Zn3S2Se (Cm), Sb substituting for S (site 1 of 4), 25% Sb / r²SCAN / lattice constant a 14.81 Å / lattice parameter b 3.796 Å / lattice constant c 9.656 Å / ⟨d⟩ from the doped site to its 4 NNs 2.606 Å / relative change in mean atomic volume 5.927 %
L12 AuCu3 (Pm-3m) / GGA-PBEsol / lattice constant a 3.712 Å / crystallographic density Dx 12.59 g/cc / ⟨dNN⟩ 2.625 Å / minimum distance between any two atoms 2.625 Å [measured: a = 3.75 Å (L1_2)]
rhombohedral InSbNi₂O₆ (R3), substitutional Sn impurity at the In site, 1 in 4 / GGA-PBEsol / lattice constant a 5.215 Å / lattice constant c 14.00 Å / ⟨d⟩ from the doped site to its 6 NNs 2.133 Å / relative change in mean atomic volume 0.570 %
tetragonal CdKSb (P4/nmm) / GGA-PBEsol / lattice constant a 4.776 Å / lattice constant c 8.193 Å / crystallographic density Dx 4.856 g/cc / ⟨dNN⟩ 3.146 Å / minimum distance between any two atoms 2.949 Å [measured: a = 4.778, c = 8.277 Å (tetragonal, powder XRD)]
rhombohedral CdPb₃Te₄ (R3̄m) / GGA-PBEsol / lattice constant a 4.481 Å / lattice constant c 43.72 Å / crystallographic density Dx 8.154 g/cc / ⟨dNN⟩ 3.141 Å / minimum distance between any two atoms 3.040 Å
rhombohedral Al₄GaPSb₄ (R3m), substitutional Ge impurity at the Al site (site 2 of 4), 1 in 16 / GGA-PBEsol / lattice constant a 4.275 Å / lattice constant c 51.95 Å / ⟨d⟩ from the doped site to its 4 NNs 2.629 Å / relative change in mean atomic volume 0.389 %
WTeO6 (R-3), Mo substituting for W, under +1% of biaxial strain in the (0001) plane (on the ordered crystal's own axes), 1 in 4 / GGA-PBE / lattice constant a 5.223 Å / lattice constant c 13.18 Å / ⟨d⟩ from the doped site to its 6 NNs 1.911 Å / relative change in mean atomic volume -0.056 %
ScAl2N3 (P-3m1), S substituting for N (next to 1 Al and 4 Sc), 1 in 18 / GGA-PBE / lattice constant a 3.552 Å / lattice constant c 12.86 Å / ⟨d⟩ from the doped site to its 5 NNs 2.357 Å / relative change in mean atomic volume 4.196 %
tetragonal GeSi₂N₄ (I4̄2d), substitutional Se impurity at the N site, 1 in 16 / GGA-PBE / lattice constant a 6.685 Å / lattice constant c 6.895 Å / ⟨d⟩ from the doped site to its 3 NNs 2.306 Å / relative change in mean atomic volume 6.390 %
tetragonal GaAlP₂ (P4̄m2), substitutional Fe impurity at the Al site, 10% Fe / DFT-LDA / lattice constant a 3.818 Å / lattice constant c 5.400 Å / ⟨d⟩ from the doped site to its 4 NNs 2.235 Å / relative change in mean atomic volume -0.788 %
NiPtGeSi, thin film exposing the (010) face, about 12 Å thick / GGA-PBE / lattice constant a 3.523 Å / lattice parameter b 5.524 Å / ⟨dNN⟩ 2.372 Å / thickness between the outermost atoms 10.63 Å
rhombohedral Pt₂Ti₂GeSi (R3m), under -0.8% of biaxial strain in the (0001) plane ({111} on the underlying cubic axes) / GGA-PBE / lattice constant a 4.168 Å / lattice constant c 20.73 Å
MoWS₂Se₂, substitutional Bi impurity at the Se site (next to 1 Mo and 2 W) in a sheet, 1 in 12 / r²SCAN / lattice constant a 3.241 Å / lattice parameter b 5.645 Å / thickness between the outermost atoms 3.722 Å / ⟨d⟩ from the doped site to its 3 NNs 2.886 Å / per-atom area change ΔA/A0 0.066 %
tetragonal MnNaP (P4/nmm) / GGA-PBE / lattice constant a 3.755 Å / lattice constant c 7.083 Å / crystallographic density Dx 3.621 g/cc / ⟨dNN⟩ 2.502 Å / minimum distance between any two atoms 2.300 Å [measured: a = 4.086, c = 6.884 Å (neutron powder diffraction), density 3.13 g/cm³ (Cu2Sb type, measured density)]
tetragonal ZnMgGe₂Sb₄ (I4̄) / GGA-PBEsol / lattice constant a 6.238 Å / lattice constant c 12.20 Å
orthorhombic NiCoFe₂ (Pmma) / GGA-PBEsol / lattice constant a 3.518 Å / lattice parameter b 3.472 Å / lattice constant c 7.039 Å / crystallographic density Dx 8.856 g/cc / ⟨dNN⟩ 2.466 Å / minimum distance between any two atoms 2.462 Å
tetragonal Al₂NiPt (I4/mmm), substitutional Au impurity at the Pt site, 1 in 8 / r²SCAN / lattice constant a 4.126 Å / lattice constant c 12.53 Å / ⟨d⟩ from the doped site to its 14 NNs 2.807 Å / relative change in mean atomic volume 0.761 %
In3P2Sb (P3m1) / GGA-PBEsol / lattice constant a 4.303 Å / lattice constant c 10.59 Å
GeSe2, Zr substituting for Ge in a sheet, 1 in 12 / GGA-PBE / lattice constant a 3.644 Å / thickness between the outermost atoms 3.283 Å / ⟨d⟩ from the doped site to its 6 NNs 2.712 Å / per-atom area change ΔA/A0 0.919 %
monoclinic Ta₂AgLiTe₆ (C2/m) / GGA-PBEsol / lattice constant a 15.27 Å / lattice parameter b 3.658 Å / lattice constant c 8.840 Å
tetragonal AlBN₂ (P4̄m2), substitutional Pb impurity at the Al site, 1 in 8 / r²SCAN / lattice constant a 2.836 Å / lattice constant c 4.210 Å / ⟨d⟩ from the doped site to its 4 NNs 2.149 Å / relative change in mean atomic volume 4.918 %
cubic NbC (F4̄3m), substitutional Al impurity at the Nb site, 1 in 16 / GGA-PBE / lattice constant a 4.826 Å / ⟨d⟩ from the doped site to its 4 NNs 2.051 Å / relative change in mean atomic volume -0.697 %
In6TeSSe4 (Cm) / PBE+D3(BJ) / lattice constant a 16.86 Å / lattice parameter b 4.052 Å / lattice constant c 12.56 Å / crystallographic density Dx 5.446 g/cc / ⟨dNN⟩ 2.643 Å / ∠(a, c) of the conventional cell 124.1 °
tetragonal NiO (I4/mmm), under +2.4% of biaxial strain in the (001) plane / GGA-PBE (remark: not the ground state) / lattice constant a 3.045 Å